Simulation summary

## SnPbCl4 in R-3m, -3.6% biaxial strain in the (11-20) plane
PBE results
atomic volume: 27.9 Å³/atom

## LuCrO3 in Pnma
PET-OMat-S+D3(BJ) (machine-learned potential) results
remark: not the ground state
atomic volume: 10.7 Å³/atom

## beta-potassium bismuth sulfide
PBE results
atomic volume: 27.9 Å³/atom
measured: volume 27.18 Å³/atom (293 K, diffraction)

## AlGa5N6 in R3, +1% uniaxial strain along [0001]
GFN1-xTB (tight binding) results
atomic volume: 12.9 Å³/atom

## ordered MgS0.5Se0.25Te0.25 in P3m1
r2SCAN results
atomic volume: 26.0 Å³/atom

## ZrHf5N6 in C2/m, -2% biaxial strain in the (001) plane
PET-OMAD-S (machine-learned potential) results
atomic volume: 11.2 Å³/atom

## Ti2ZrPb3O9 in Pmm2, -0.75% uniaxial strain along [100]
LDA results
atomic volume: 12.9 Å³/atom

## TiSnSi2O8 in P3, P3 order with 50% unlike pairs
PBE results
atomic volume: 19.6 Å³/atom

## Tl2PrLi in R-3m, -1.2% biaxial strain in the (10-10) plane
MACE-MPA-0 (machine-learned potential) results
atomic volume: 26.2 Å³/atom

## ordered In0.5Al0.5As0.5Sb0.25P0.25 in Pm
PET-OMAD-S+D3(BJ) (machine-learned potential) results
atomic volume: 25.4 Å³/atom

## tin dioxide (SnO2) in P6_222, at 4 GPa
PET-OMAD-S (machine-learned potential) results
atomic volume: 20.2 Å³/atom
measured: SnO2 (P42/mnm) at ambient pressure: volume 11.92 Å³/atom (diffraction)

## ordered Sc0.5In0.5N in C2/m
LDA results
atomic volume: 11.6 Å³/atom

## fcc nickel, at 3 GPa
PBEsol results
atomic volume: 10.2 Å³/atom
measured: Ni (Fm-3m) at ambient pressure: volume 10.94 Å³/atom (diffraction)

## ordered WS1.5Se0.5 in Pmn2_1
PET-OMAD-S+D3(BJ) (machine-learned potential) results
atomic volume: 17.2 Å³/atom

## otavite (cadmium carbonate) in R-3c, +0.75% biaxial strain in the (10-10) plane
r2SCAN results
atomic volume: 11.7 Å³/atom
measured: unstrained CdCO3 (R-3c): volume 11.39 Å³/atom (diffraction)

## sinoite (disilicon dinitride oxide)
PBE+U results
atomic volume: 12.2 Å³/atom
measured: volume 11.76 Å³/atom (diffraction)